DFT (LDA) run on rhombohedral Zn4HgMgS6 [R3m] finished: hole effective mass (harmonic mean over directions) = 0.487 m0
r2SCAN+D3(BJ) run on tetragonal tin disulfide (SnS2) [I-42d] finished: calculated direct gap E_g,dir = 2.226 eV [measured: SnS2 (CdI2 type, P-3m1): smallest direct gap 2.88 eV (single crystal, forbidden direct transitions, optical absorption)]
DFT-r2SCAN run on Sc2InGaO6 [P-3m1] finished: electron effective mass m* = 0.31 m0
HSE06@PBE run on InAlGaAs3 [Cm] finished: calculated direct gap E_g,dir = 0.899 eV
DFT (LDA) run on orthorhombic dicobalt germanide (Co2Ge) [Pnma] finished: near-Fermi-level density of states (DOS, window half-width ≈ 0.4 eV) = 1.105 states/eV per atom, spin polarisation near the Fermi level = -9.28 %, max. atomic spin moment m_s = 0.299 μB
DFT (LDA) run on cubic thallium calcium chloride (TlCaCl3) [Pm-3m] finished: lowest optical-branch frequency at the BZ center (negative for an imaginary mode) = -53.36 cm-1
DFT (LDA) run on SiGe [Pmm2], +1.5% biaxial strain in the (001) plane finished: longest Ge bond length in the first coordination shell = 2.443 Å, ε_⊥ (normal to the (001) plane) = -1.236 %
DFT-PBE run on orthorhombic tantalum pentoxide (Ta2O5) [Pmmn] finished: V/N = 14.1 Å³/atom [measured: Ta2O5 (Pmmm): volume 12.73 Å³/atom (diffraction)]
DFT-r2SCAN run on hexagonal tantalum carbide (TaC) [P-6m2], with the lattice vectors of WC finished: calculated bandgap energy = 0.00 eV
vdW-DF2 run on In5Sb3As2 [I-4m2], -2.25% biaxial strain in the (001) plane finished: mean in-plane normal stress in the tension-positive convention = -1.063 GPa
DFT-PBE run on rhombohedral Sn3C [R3m] finished: formation energy = 0.53 eV/atom
DFT-PBE run on L12 Pt3Ni [Pm-3m], under biaxial strain of -1.2% in the (110) plane finished: ρ = 18.60 g cm⁻³, average nearest-neighbour interatomic distance = 2.707 Å, minimum first-shell distance around Pt = 2.707 Å, longest Pt bond length in the first coordination shell = 2.774 Å
DFT-PBE run on CdI2, sheet, +1% biaxial strain in its plane finished: strain-induced change in total energy = 0.991 meV atom⁻¹, average in-plane stress σ_2D (+ tensile, − compressive) = 0.306 N/m
optB88-vdW run on cubic SrTiO3 [Pm-3m] finished: bulk modulus B = 178 GPa [measured: bulk modulus 176 GPa]
DFT-PBEsol run on KScZr2O6 [Pmm2], at 12 GPa finished: V/N = 12.8 Å³/atom
PW91 run on monoclinic germanium carbide (GeC) [Cm], with the lattice vectors of SiC (remark: doubtful) finished: near-Fermi-level density of states (DOS, window half-width ≈ 0.2 eV) = 0.167 states/eV per atom